{"formula": "orthorhombic CsPtTl", "sg": "Pnma", "xc": "PBE", "volume [Å³ per atom]": 31.2}
{"formula": "tetragonal KInSe₂", "sg": "I4̄2d", "xc": "HSEsol", "volume [Å³ per atom]": 31.9, "measured": "KInSe2 (C2/c): volume = 31.17 Å³/atom (diffraction)"}
{"formula": "orthorhombic Pr₂MgO₄", "sg": "Pbam", "xc": "r²SCAN", "volume [Å³ per atom]": 14.1}
{"formula": "rhombohedral LiGeCl₃", "sg": "R3c", "xc": "rev-vdW-DF2", "volume [Å³ per atom]": 23.6}
{"formula": "NaAgI2", "sg": "P3m1", "xc": "r²SCAN+rVV10", "volume [Å³ per atom]": 38.3}
{"formula": "tetragonal Li₂CaAs₂", "sg": "I4/mmm", "xc": "r²SCANh", "volume [Å³ per atom]": 19.1}
{"formula": "tetragonal Li₂Mn₅As₄", "sg": "I4̄2m", "xc": "r²SCAN+rVV10", "volume [Å³ per atom]": 19.2}
{"formula": "Cs3TaSnAs4", "sg": "Cmc21", "xc": "r²SCAN", "volume [Å³ per atom]": 40.3}
{"formula": "KCuO", "sg": "I4/mmm", "xc": "PBE", "volume [Å³ per atom]": 20.5, "measured": "volume = 19.82 Å³/atom (diffraction)"}
{"formula": "orthorhombic K₂SnS₃ (potassium trithiostannate)", "sg": "Cmc2₁", "xc": "r²SCAN", "volume [Å³ per atom]": 33.9}
{"formula": "trigonal UPtAs", "sg": "P3m1", "xc": "r²SCAN", "volume [Å³ per atom]": 20.9}
{"formula": "triclinic P₄N₂H₄S₄", "sg": "P1", "xc": "r²SCAN+D4", "volume [Å³ per atom]": 17.2}
{"formula": "L12 La₃In", "sg": "Pm3̄m", "xc": "r²SCAN", "volume [Å³ per atom]": 32.8, "measured": "volume = 32.88 Å³/atom (diffraction)"}
{"formula": "tetragonal Cs₅NaS₂", "sg": "I4/mcm", "xc": "PBE", "volume [Å³ per atom]": 58.2}
{"formula": "orthorhombic Lu₂Mn₃Rh", "sg": "Cmcm", "xc": "r²SCAN", "volume [Å³ per atom]": 17.9}
{"formula": "hexagonal La₂CdAl₃", "sg": "P6/mmm", "xc": "r²SCAN", "volume [Å³ per atom]": 25.4}
{"formula": "tetragonal V₄MnB₂P", "sg": "I4/mcm", "xc": "r²SCAN", "volume [Å³ per atom]": 10.5}
{"formula": "orthorhombic Cs₂BaF₄", "sg": "Pbca", "xc": "HSE06", "volume [Å³ per atom]": 27.3}
{"formula": "hexagonal Mn₄Ni₃Cu₃Be₂", "sg": "P6̄m2", "xc": "r²SCAN", "volume [Å³ per atom]": 11.7}
{"formula": "Zn2GaPN4", "sg": "I-4", "xc": "r²SCAN+rVV10", "volume [Å³ per atom]": 10.5}
{"formula": "YCuGa", "sg": "P63/mmc", "xc": "r²SCAN", "volume [Å³ per atom]": 19.1}
{"formula": "cubic ThOsTe", "sg": "F4̄3m", "xc": "r²SCAN", "volume [Å³ per atom]": 25.3}
{"formula": "cubic Cs₂LiLaF₆", "sg": "Fm3̄m", "xc": "r²SCAN0", "volume [Å³ per atom]": 17.9}
{"formula": "cubic MnRh₂P", "sg": "Fm3̄m", "xc": "r²SCAN", "volume [Å³ per atom]": 13.4}